Simulation summary

## BiTl2P2S7 (space group No. 15), on the r2SCAN+rVV10 structure
PBE0 results
calculated least direct gap: 3.56 eV

## GdVO4 (space group I41/amd)
HSE06+D3 results
spin moment of Gd: 6.88 μB

## bcc Mo
r2SCAN+D3 results
volume: 15.4 Å³/atom
measured: volume 15.59 Å³/atom (diffraction)

## HoN (space group No. 225)
vdW-DF-cx results
formation energy: -1.96 eV/atom
measured: formation enthalpy -356 kJ/mol, or -1.84 eV/atom (rock salt)

## gahnite (Al2ZnO4)
PBE0 results
remark: the highest polar mode's
TO phonon at Γ: 658 cm⁻¹

## crednerite MnCuO2
AM05, Reuss's bound, as under hydrostatic pressure results
bulk modulus: 96 GPa
measured: bulk modulus 116 GPa (monoclinic distorted delafossite, powder, synchrotron XRD in diamond anvil cell)

## marcasite-type OsP2 (space group Pnnm)
revPBE+D3 results
calculated band gap: 0.77 eV
measured: optical gap 1.2 eV (ceramic, 298 K, diffuse reflectance)

## Sr4V2O21Se6 (space group No. 43)
r2SCAN+rVV10 results
volume: 14.5 Å³/atom
measured: volume 14.90 Å³/atom (296 K, diffraction)

## NH4Cl (space group No. 215)
DFT-LDA results
formation energy: -0.85 eV/atom
measured: NH4Cl (solid, Pm-3m): formation enthalpy -314.4 kJ/mol (298 K)

## Y-124 (Cu4YBa2O8)
rev-vdW-DF2 results
isotropic shear modulus: 45.0 GPa
isotropic Young's modulus: 119 GPa
isotropic Poisson's ratio: 0.328
elastic constant C11: 255 GPa
elastic constant C12: 79.3 GPa
elastic constant C13: 109 GPa

## alpha-MnS (space group Fm-3m), on the r2SCAN structure
HLE17 results
calculated least direct gap: 2.59 eV

## beta-AlK3F6 (space group No. 87)
r2SCAN-L results
lattice constant a: 13.242 Å
lattice constant c: 8.557 Å

## Re2O7 (space group No. 19)
r2SCAN+D4 results
lattice constant a: 5.429 Å
lattice constant b: 12.428 Å
lattice constant c: 15.127 Å
measured: a = 5.448, b = 12.508, c = 15.196 Å (diffraction, on the paper's own axes)

## CuBaSF (space group No. 129)
GGA-PBEsol results
formation energy: -2.10 eV/atom

## rock-salt HfN
PBE+D3 results
longitudinal speed of sound: 5.96 km/s
transverse speed of sound: 3.41 km/s
Debye temperature: 492 K
measured: Debye temperature 421 K (calorimetric)

## L12 FePt3 (space group Pm-3m)
B3LYP results
lattice constant a: 3.954 Å
measured: a = 3.88 Å (L1_2)

## rock-salt BaS (space group No. 225)
BEEF-vdW results
bulk modulus: 40 GPa
measured: bulk modulus 55.1 GPa (high-pressure X-ray diffraction)

## h-MnHoO3
revTPSS results
remark: 4f moments left out
spin moment of Mn: 3.08 μB
measured: ordered moment 3.5 μB (hexagonal, for Mn, 4.2 K)

## Y2C electride (space group No. 166)
revPBE+D3 results
formation energy: -0.34 eV/atom

## NbN (space group Fm-3m)
r²SCAN results
volume: 10.7 Å³/atom
measured: volume 10.57 Å³/atom (diffraction)

## BaV6O11 (space group P63/mmc)
revPBE results
spin moment of V: 1.34 μB

## PtSe2 (space group No. 164)
GGA-PBE results
remark: it relaxed far from the starting structure
volume: 26.4 Å³/atom
measured: volume 20.18 Å³/atom (diffraction)

## rock-salt LaN (space group No. 225)
AM05 results
lattice constant a: 5.254 Å
measured: a = 5.299 Å (powder X-ray diffraction)

## L10 PtMn
optB88-vdW results
remark: in its own antiferromagnetic order
net magnetic moment: 0.00 μB/atom

## stibnite Sb2S3 (space group No. 62)
GGA-PBE results
bulk modulus: 16 GPa
measured: bulk modulus 26.9 GPa (pressure-volume equation of state)

## cubic GaSb
AM05 results
longitudinal speed of sound: 4.07 km/s
transverse speed of sound: 2.39 km/s
Debye temperature: 256 K
measured: longitudinal speed of sound 4.3 km/s, transverse speed of sound 2.52 km/s, Debye temperature 266 K (zincblende, 300 K)

## PdI2O6 (space group No. 61)
revPBE results
remark: it relaxed far from the starting structure
lattice constant a: 6.887 Å
lattice constant b: 7.140 Å
lattice constant c: 15.182 Å
measured: a = 5.839, b = 6.037, c = 15.071 Å (293 K, diffraction, on the paper's own axes)

## Bi2Cs3I6Cl3 (space group No. 164)
BLYP results
remark: it relaxed far from the starting structure
lattice constant a: 8.659 Å
lattice constant c: 13.500 Å
measured: a = 8.244, c = 10.034 Å (trigonal layered <111> halide perovskite, 300 K, synchrotron powder XRD refinement)

## Bi2Fe4O9 (space group Pbam)
HSE06+D3 results
remark: D3 may have made this false
volume: 13.3 Å³/atom
measured: volume 13.43 Å³/atom (diffraction)

## Tl3AsSe3 (space group R3m)
GGA-PBEsol results
lattice constant a: 9.778 Å
lattice constant c: 7.058 Å
measured: a = 9.87, c = 7.094 Å (single crystal)

## Tl3PS4 (space group No. 62)
PBE0 results
volume: 28.9 Å³/atom
measured: volume 26.53 Å³/atom (diffraction)

## A-type Pr2O3
optB88-vdW results
remark: 4f levels left out
calculated band gap: 3.78 eV
measured: band gap 3.8 eV (hexagonal)